Calculated properties

the tantalum vanadium oxide TaVO5 [Cm] was studied in PET-OMAD-S (machine-learned potential), where its volume per atom equals 12.9 Å^3/atom. In the lab, TaVO5 (Pnma) shows a volume of 16.19 Å³/atom (diffraction).
the tantalum tungsten molybdenum nitride TaW2MoN4 [P-3m1] was studied in r2SCAN meta-GGA, where its E_f equals -0.53 eV/atom.
Within DFT (PBE), ordered Zr0.25Ti0.75O2 [P-4m2] (8 GPa) (remark: doubtful) is found to have a reciprocal of the direction-averaged inverse hole effective mass of 1.778 m0.
CrSBr [Pmmn] (spins ferromagnetic) was studied in HSE06 hybrid DFT, where its net magnetic moment μ equals 1.00 μ_B/atom. In experiments on CrSBr (orthorhombic layered van der Waals, Pmmn), the saturation moment per atom is 0.9167 μB (single crystal, in a saturating field, magnetization).
Within GFN1-xTB (tight binding), B2NAs [P-4m2] (-1% axial strain in the [001] direction) is found to have a strain energy per atom of 1.015 meV/atom and a longitudinal stress in uniaxial tension (+) or compression (−) of -3.379 GPa.
Within HSE06@PBE, BiSbO4 (bismuth antimonate) [P2_1/c] ((001) biaxial strain, ε = -1.5%) is found to have a calculated E_gap of 2.60 eV.
Within PET-OMat-S (machine-learned potential), AgCu2Al intermetallic [R3m] is found to have a volume per atom of 14.0 Å^3/atom.
GeSi2N4 [Pm] (+2% equibiaxial strain in (001), other strain components zero) was studied in GFN1-xTB (tight binding), where its conduction-band effective mass equals 0.79 m0.
Re3V3Pt2 intermetallic [P-6m2] was studied in DFT-LDA, where its volume per atom equals 13.8 Å^3/atom.
Within DFT (PBE), Pt3PdSi4 [Pm] is found to have a near-Fermi-level density of states (DOS, window half-width ≈ 0.2 eV) of 0.231 states/eV per atom.
Within vdW-DF-cx, AgAuF4 (silver tetrafluoroaurate) [I4/mcm] is found to have a volume per atom of 14.8 Å^3/atom. Experiment gives it a volume of 15.12 Å³/atom (diffraction).
Within PET-OMat-S (machine-learned potential), MnFe7 intermetallic [P2/m] ((001) biaxial strain, ε = +2%) is found to have a volume per atom of 11.6 Å^3/atom.
L10 NiFe [P4/mmm] was studied in DFT (PBEsol), where its incompressibility equals 204 GPa.
Within PET-MAD-S 1.6 (machine-learned potential), Cu2ZnSnSe4 [I-42m] (+0.5% biaxial strain in the (100) plane) is found to have a lowest optical-branch frequency at the BZ center (negative for an imaginary mode) of 60.31 cm^-1.
CaPbHf2O6 [Amm2] was studied in DFT (PBEsol), where its conduction-band effective mass equals 0.75 m0.
Within DFT (PBE), ScY3O6 [P-3m1] is found to have a calculated E_gap of 3.35 eV.
Tl3CrF6 [Fm-3m] was studied in r2SCAN meta-GGA, where its largest on-site spin moment equals 2.880 μB.
the strontium nickel oxide Sr3Ni2O5 [Immm] ((100) biaxial strain, ε = -1.2%) was studied in DFT (PBE), where its cell length a equals 3.609 Å, its b equals 3.779 Å, its c-axis lattice parameter equals 20.13 Å, its volumetric mass density equals 5.568 g cm⁻³, its average distance from each atom to its closest neighbor equals 2.091 Å and its minimum first-shell coordination distance d_min of Ni equals 1.889 Å.
Within PBEsol0, high-temperature clinoenstatite (magnesium metasilicate) (+1% axial strain in the [001] direction) is found to have a calculated direct band gap of 7.035 eV. Experimentally, unstrained MgSiO3 (enstatite, Pbca) has a band gap of 8.8 eV (300 K, normal-incidence specular reflectance).
InGaAsSb [Pmm2] was studied in r2SCAN meta-GGA, where its volume per atom equals 28.7 Å^3/atom.
Within DFT (PBE), SbGaP2 [P-4m2] is found to have a volume per atom of 25.5 Å^3/atom.
An atomically thin sheet of SnS2 (stannic sulfide) was studied in DFT (PBEsol), where its calculated direct band gap equals 1.803 eV.
Within PET-OMAD-S (machine-learned potential), InGa4N3As2 [R3m] is found to have a volume per atom of 16.3 Å^3/atom.
Within DFT (PBE), Ni [Fm-3m] is found to have a c12 of 156.2 GPa, a c44 of 126.3 GPa, a largest on-site spin moment of 0.654 μB, a Hill-averaged Poisson ratio of 0.295, a speed of sound (longitudinal, polycrystalline) of 5.971 km s⁻¹ and a speed of sound (shear waves, polycrystal) of 3.221 km s⁻¹. Experimentally, it has a C12 of 147.3 GPa (cubic, single crystal, 298 K), a C44 of 124 GPa (298 K), an ordered moment of 0.62 μB (for Ni, neutron scattering), a Poisson's ratio of 0.31 (fcc, 298 K), a longitudinal speed of sound of 5.63 km/s (polycrystal, 293 K) and a transverse speed of sound of 3 km/s (approximate).